lithium uranium nitride Li₃UN₃ in Pm-3m / r2SCAN / theoretical density: 6.03 g cm⁻³ / energy above the lowest-energy combination of other phases: -119 meV per atom / cohesive energy Ec: 4.67 eV atom⁻¹
cesium barium copper oxide CsBaCuO₂ in Pnma / r2SCAN+U / net spin moment: 0.00 Bohr magnetons per atom
cobalt boride CoB in Cmcm / r2SCAN (remark: the magnetic order is undecided) / net spin moment: 0.00 Bohr magnetons per atom
PbMo₄Re₂Se₂S₆ in P-1 / r2SCAN / cell volume per atom: 19.7 Å^3/atom
magnesium titanium nitride MgTi₄N₅ in I4/m / PBEsol / rigidity modulus: 202 GPa / E: 486 GPa
TlBO₂ in R-3c / r2SCAN / theoretical density: 6.56 g cm⁻³ / energy above the lowest-energy combination of other phases: 41 meV per atom / cohesive energy Ec: 5.42 eV atom⁻¹
platinum tin selenide PtSnSe in P2₁3, gap: HSE06, wavelength: 589, thickness: 500 / r2SCAN+rVV10 with independent particles and HSE06's gap, where absorption reaches 1 per μm (remark: by direct transitions alone, 0.33 eV above the indirect gap) / photon energy at which the absorption coefficient reaches 1 μm⁻¹: 1.12 eV
cobalt ruthenium boride CoRuB₂ in Pmn2₁ / r2SCAN (remark: the magnetic order is undecided) / maximum local magnetic moment: 0.62 μ_B / magnetization: 0.00 T / Fermi-level spin polarization magnitude: 0.00 % / energy by which FM order is favored over the best competing order: -4 meV per magnetic atom
copper beryllium aluminum oxide CuBe₃AlO₅ in P3m1 / r2SCAN+U / cell volume per atom: 8.0 Å^3/atom
beryllium telluride BeTe in P6₃mc / r2SCAN / lattice contribution to the thermal conductivity along a at room temperature (Boltzmann transport, r2SCAN functional): 58.96 W/m·K / b-axis κl at room temperature obtained by solving the BTE with the r²SCAN functional: 58.96 W/m·K / c-axis phonon thermal conductivity κph at room temperature (Boltzmann transport equation, r²SCAN meta-GGA): 37.00 W/m·K / Λ50 at room temperature (phonon BTE, r2SCAN): 139.3 nm / κL (avg., isotopically pure, 300 K, r2SCAN-BTE): 96.42 W/m·K / four-phonon (4ph) share of scattering among the phonons responsible for heat transport at room temperature from the Peierls–Boltzmann equation in r2SCAN: 9.6 %
(11-23)-oriented SiClF₃ surface in R3m / r2SCAN+rVV10 / γ_surf: 0.09 J m-2
CsVO3 in Pbcm / DD-r2SCANH with spin-orbit coupling / calculated energy gap: 6.44 eV [measured: band gap = 3.1 eV (powder, 295 K, diffuse reflectance)]
lead selenide Pb₂Se₅ in P2₁2₁2, carriers: electrons, level: amset, length: 12, thickness: 3, oxide: 0.7, gates: 2, supply: 0.6, off: -8 / DEVSIM, from AMSET on r2SCAN's bands / on-state drain current per unit width of the n-channel device: 446 μA/μm
niobium germanide Nb₃Ge₂ in P4/mbm / r2SCAN / net spin moment: 0.00 Bohr magnetons per atom
HgSn2Se3 in C2/c / r2SCAN+rVV10 / cell volume per atom: 27.1 Å^3/atom
Be₂Si₃CN₄ in Cmc2₁ / HSE06 / net spin moment: 0.00 Bohr magnetons per atom